Computed values

1. TiV2Tc2 (R-3m, #166): r²SCAN ΔEf -0.43 eV per atom
2. Sr2Cu3NbO6 (P63/mcm, #193): r²SCAN ΔEf -2.14 eV per atom
3. LiSrSb (Pnma): r²SCAN ΔEf -1.14 eV per atom
4. Li2CuP (P63/mmc, #194): rev-vdW-DF2 ΔEf -0.59 eV per atom
5. Sr8Ti7O20(O2)2 (P21/c, #14): r2SCAN+U ΔEf -3.25 eV per atom
6. HgSc2HfS6 (C2/m): HSEsol ΔEf -1.66 eV per atom
7. GaGeAsO6 (P312, #149): r2SCAN+rVV10 ΔEf -1.74 eV per atom
8. IrGe (Pnma): r²SCAN ΔEf -0.34 eV per atom; vs observed: formation enthalpy = -66.21 kJ/mol (direct synthesis calorimetry)
9. InGa2AlTe4 (P3m1, #156): r2SCAN+rVV10 ΔEf -0.42 eV per atom
10. KLaBe2Si2 (P-3m1, #164): r²SCAN ΔEf -0.21 eV per atom
11. CaNiO3 (P6322, #182): r2SCAN+U ΔEf -1.84 eV per atom
12. NiAu2Tl3Bi3 (P-62m, #189): GGA-PBEsol ΔEf -0.01 eV per atom
13. NaBa4C12H8 (P3m1, #156): r2SCAN+rVV10 ΔEf -0.30 eV per atom
14. CuPdTe (P4/nmm): GGA-PBEsol ΔEf -0.16 eV per atom
15. Mg16GeTe18 (P3): r2SCAN+rVV10 ΔEf -0.92 eV per atom
16. anti-Ruddlesden-Popper Ba4Sb2O (I4/mmm): r²SCAN ΔEf -1.79 eV per atom
17. Pd4ZnIn3 (P4/mmm): r²SCAN ΔEf -0.55 eV per atom
18. TiTa2AlB4 (P63/mmc): r²SCAN ΔEf -0.75 eV per atom
19. Hf9Ti11Si12 (P-62m, #189): r²SCAN ΔEf -0.84 eV per atom
20. Sc6Ge7Br14Cl18 (P1, #1): r2SCAN+rVV10 ΔEf -1.58 eV per atom
21. Ni3Si5P (Imm2, #44): r²SCAN ΔEf -0.27 eV per atom
22. Ti2SnO6 (P321, #150): r²SCAN ΔEf -2.81 eV per atom
23. Bi8In3RuTa3WO28 (P1): HSE ΔEf -1.72 eV per atom
24. Nb2NSe2 (R-3m, #166): r2SCAN+rVV10 ΔEf -1.07 eV per atom